Calculated properties

cubic Ca3SbCl3 (space group Pm-3m)
functional: DFT-PBEsol
hole effective mass (harmonic mean over directions): 0.338 m₀
arithmetic mean of the Voigt and Reuss shear moduli: 22.50 GPa
modulus of elasticity (Hill average): 55.67 GPa
elastic modulus C11: 84.69 GPa
elastic modulus C12: 10.59 GPa

Ca2NH (space group R-3m)
functional: DFT (LDA)
theoretical E_gap: 1.9 eV

AuCu3-type YSn3 (space group Pm-3m)
functional: DFT-PBEsol
density of electronic states g(E) within roughly 0.2 eV on either side of the Fermi level: 0.547 states/eV per atom
average band velocity magnitude at E_F: 7.361 10⁵ m/s
isotropically averaged Drude plasma energy: 7.504 eV
directionally averaged resistivity–mean free path product: 9.003 10⁻¹⁶ Ω m²

rock-salt strontium telluride, at 2 GPa
functional: PBE+D3
V/N: 35 Å³ per atom

NbTaC2 (space group R-3m)
functional: DFT-PBEsol
V/N: 11 Å³ per atom

rhombohedral Ag2Cd (space group R-3m)
functional: revPBE
remark: doubtful
average band velocity magnitude at E_F: 11.75 10⁵ m/s

Hf2ZrCN2 (space group P3m1)
functional: DFT-r2SCAN
ρλ product along [001]: 12.16 10⁻¹⁶ Ω m²

tetragonal iridium dioxide (space group P42/mnm), +1.2% biaxial strain in the (001) plane
functional: DFT-PBEsol
basal-plane resistivity due to electron-phonon scattering at 300 K: 7.479 micro-ohm cm
phonon-limited electrical resistivity ρ_c at 300 K: 12.57 micro-ohm cm
λ_ep: 0.161
average distance an electron travels between collisions at 300 K: 15.18 nm
expt.: unstrained IrO2 (rutile, P42/mnm): resistivity 28 μΩ cm (single crystal, in the basal plane, 300 K, resistivity), resistivity 49 μΩ cm (single crystal, along c, 300 K, resistivity)

alpha-tantalum hemicarbide (space group P-3m1)
functional: AM05
ρλ product along [001]: 20.16 10⁻¹⁶ Ω m²

alpha-titanium (space group P63/mmc), -3.6% biaxial strain in the (0001) plane
functional: DFT-PBEsol
V/N: 16 Å³ per atom
expt.: unstrained Ti (P63/mmc): volume 17.64 Å³/atom (diffraction)

B3 zinc(II) oxide, -2% biaxial strain in the (001) plane
functional: PBE0@PBE
theoretical lowest direct bandgap: 3.156 eV
expt.: unstrained ZnO (zinc blende, F-43m): band gap 3.27 eV

famatinite-type InGa3P4
functional: DFT-PBEsol
formation energy per atom: -0.3 eV per atom